First-principles data

Formula & Space group & Case & experiment & Theory & Remark & Result \\
\hline
HfSnS$_2$Se$_2$ & P3m1 & biaxially strained by +3% in the (0001) plane & - & PET-OMat-S+D3(BJ) (machine-learned potential) & - & volume 24.4 Å3/atom \\
α-cristobalite GeO$_2$ & P4$_1$2$_1$2 & biaxially strained by -1% in the (001) plane & unstrained GeO2 (tetragonal, P42/mnm): density = 6.239 g/cm³ (298 K); unstrained GeO2 (α-cristobalite type, P41212): a = 4.99, c = 7.06 Å & DFT-PBE & - & lattice constant a 5.027 Å; c 7.352 Å; mass per unit volume 3.740 g cm⁻³; mean NN distance 1.780 Å; shortest Ge–X distance (X in the first shell) 1.780 Å; maximum distance from Ge to its first-shell neighbors 1.784 Å \\
Pb$_2$ZrSnO$_6$ & Cm & - & - & SevenNet-0+D3(BJ) (machine-learned potential) & - & E$_f$ -2.03 eV per atom \\
ordered RbCl$_{0.6}$Br$_{0.4}$ & Immm & - & - & DFT-PBE & - & calculated E$_{gap}$ 4.57 eV \\
ordered Mg$_{0.25}$Cd$_{0.125}$Zn$_{0.625}$O & R3m & +1.5% (0001) biaxial strain, out-of-plane dimension fixed & - & DFT-PBE & - & energy difference ΔE with respect to the unstrained lattice 3.655 meV/atom; mean in-plane stress (negative in compression) 3.807 GPa \\
TiGe$_2$O$_6$ & C222 & - & - & rigid-ion Morse (force field) & - & volume 17.8 Å3/atom \\
MgZnO2 & P3m1 & - & - & DFT-r2SCAN & - & volume 11.8 Å3/atom \\
β-Si$_3$N$_4$ & P6$_3$/m & biaxially strained by +1% in the (10$\bar{1}$0) plane & unstrained Si3N4 (P63/m): volume = 10.39 Å³/atom (200 K, diffraction) & PET-OMat-S+D3(BJ) (machine-learned potential) & - & volume 10.6 Å3/atom \\
TiNb2TaC4 & P2/m & +1.6% biaxial strain in the (010) plane & - & DFT-PBE & - & N(E) within ~0.2 eV of E$_F$ 0.350 states/eV per atom; energy difference ΔE with respect to the unstrained lattice 10.20 meV/atom; mean in-plane stress (negative in compression) 9.477 GPa \\
CaCH$_2$O$_3$Cl & C2/m & -1.5% (001) biaxial strain, out-of-plane dimension fixed & - & DFT-r2SCAN & doubtful & m$_e$* 3.09 m0 \\
WMoS4 & - & sheet & - & DFT (LDA) & - & E$_f$ -1.10 eV per atom \\
InAlO$_3$ & R3m & - & - & DFT (LDA) & - & calculated lowest direct band-gap energy E$_{dir}$ 0.629 eV \\
HfPd$_5$ & F$\bar{4}$3m & - & - & PET-OMat-S (machine-learned potential) & - & compression modulus 164 GPa \\
ordered InTe$_{0.5}$Se$_{0.25}$S$_{0.25}$ & P3m1 & under +2.25% shear between [0001] and [1$\bar{1}$00] & - & PBE+D3(BJ) & - & mean NN distance 2.727 Å; shortest S–X distance (X in the first shell) 2.607 Å; maximum distance from S to its first-shell neighbors 2.610 Å \\
Au2In6Bi & P-3m1 & - & - & DFT-PBEsol & - & mass per unit volume 9.109 g cm⁻³; mean NN distance 2.874 Å; lattice constant a 4.702 Å; c 24.59 Å; average distance from the Bi site to its 8 nearest neighbors 3.202 Å \\
ordered Sn$_{0.5}$Si$_{0.5}$O$_2$ & P2 & - & - & DFT-PBEsol & - & m$_e$* 0.46 m0 \\
Hg$_2$CdSeTe$_2$ & I$\bar{4}$m2 & lattice fixed to that of Hg$_2$ZnSeTe$_2$ & - & DFT-HSE06 & - & calculated E$_{gap}$ 0.39 eV \\
KLaZr$_2$O$_6$ & Pmm2 & - & - & MACE-MPA-0 (machine-learned potential) & - & volume 14.8 Å3/atom \\
RbLaS2 & R-3m & +1% biaxial strain in the (0001) plane & - & DFT-PBE & - & softest optical mode frequency at q = 0 (negative if unstable) 62.68 cm⁻¹ \\
Y6GaC2Pb & P4/mmm & - & - & PET-OMAD-S (machine-learned potential) & - & E$_f$ -0.60 eV per atom \\
Nb5Ti3N8 & P2/m & - & - & MACE-MPA-0 (machine-learned potential) & - & volume 10.4 Å3/atom \\
B3 MgO & - & lattice fixed to that of ZnO & unstrained MgO (Fm-3m): band gap = 8.0 eV (probably optical gap) & DFT-PBEsol & - & calculated E$_{gap}$ 3.55 eV \\
ordered AlP$_{0.5}$As$_{0.5}$ & P3m1 & - & - & DFT-PBE & - & softest optical mode frequency at q = 0 (negative if unstable) 87.81 cm⁻¹; orientationally averaged electronic relative permittivity ε$_r$,∞ 8.806 \\
ordered Hf$_{0.5}$Zr$_{0.5}$N & C2/m & ordered C2/m structure with 50% unlike-atom pairs & - & rSCAN & - & N(E) within ~0.4 eV of E$_F$ 0.308 states/eV per atom \\